Computed values

CdSc2S4 thiospinel by HSE06 -> volume 22.3 Å^3/atom
β-PbO2 [P42/mnm] by r2SCAN+rVV10, corrected for spin-orbit coupling -> heat of formation -0.94 eV per atom; vs experimental value: formation enthalpy = -277.4 kJ/mol (tetragonal, 298 K)
hcp elemental magnesium [P63/mmc] by r2SCAN+D3 -> stiffness matrix element C33 80.8 GPa, stiffness matrix element C44 24.4 GPa, stiffness matrix element C66 21.0 GPa; vs experimental value: C33 = 61.6 GPa (hcp, single crystal, 300 K), C44 = 16.4 GPa (single crystal, 298 K), C66 = 16.9 GPa (hexagonal, single crystal, 298 K)
CsIO3 [R3m] by PBEsol -> volume 19.7 Å^3/atom; vs experimental value: volume = 20.37 Å³/atom (296 K, diffraction)
C15 NbCr2 by SCAN -> a 6.896 Å; vs experimental value: a = 6.98 Å (C15)
chromium aluminium carbide MAX phase by B3LYP (remark: in its own antiferromagnetic order) -> total magnetic moment per atom 0.00 μ_B/atom
Pb4FeSb6S14 [P21/c] by PBE+D3 (remark: D3 may have made this false) -> heat of formation -0.41 eV per atom
ferroelectric tin hexathiohypodiphosphate, at the r2SCAN geometry by B3LYP (remark: it relaxed far from the starting structure) -> calculated Eg^dir 3.39 eV
NaInTe2 [I4/mcm] by PBEsol -> a 8.219 Å, unit-cell parameter c 7.145 Å; vs experimental value: a = 8.33, c = 7.27 Å (diffraction)
zircon-type europium(III) vanadate by r2SCAN -> volume 13.9 Å^3/atom
calcite-type FeBO3 [R-3c] by LAK (remark: in its own antiferromagnetic order) -> total magnetic moment per atom 0.00 μ_B/atom
orthorhombic germanium(II) sulfide [Pnma] by r2SCAN-L -> volume 22.4 Å^3/atom; vs experimental value: volume = 20.48 Å³/atom (diffraction)
scheelite-type lead molybdenum oxide by r2SCAN+D4 -> heat of formation -2.02 eV per atom; vs experimental value: formation enthalpy = -1.817 eV/atom (wulfenite, 298.15 K)
Ba2Cu3O4Cl2 [I4/mmm] by r2SCAN+U -> calculated Eg^dir 1.58 eV
Pb4(BO3)2(SO4) [P21/c], at the r2SCAN geometry by r2SCAN0 -> calculated Eg^dir 5.38 eV; vs experimental value: band gap = 4.03 eV (monoclinic)
CuSCN [Pbca] by PBEsol -> volume 15.8 Å^3/atom; vs experimental value: volume = 16.53 Å³/atom (diffraction)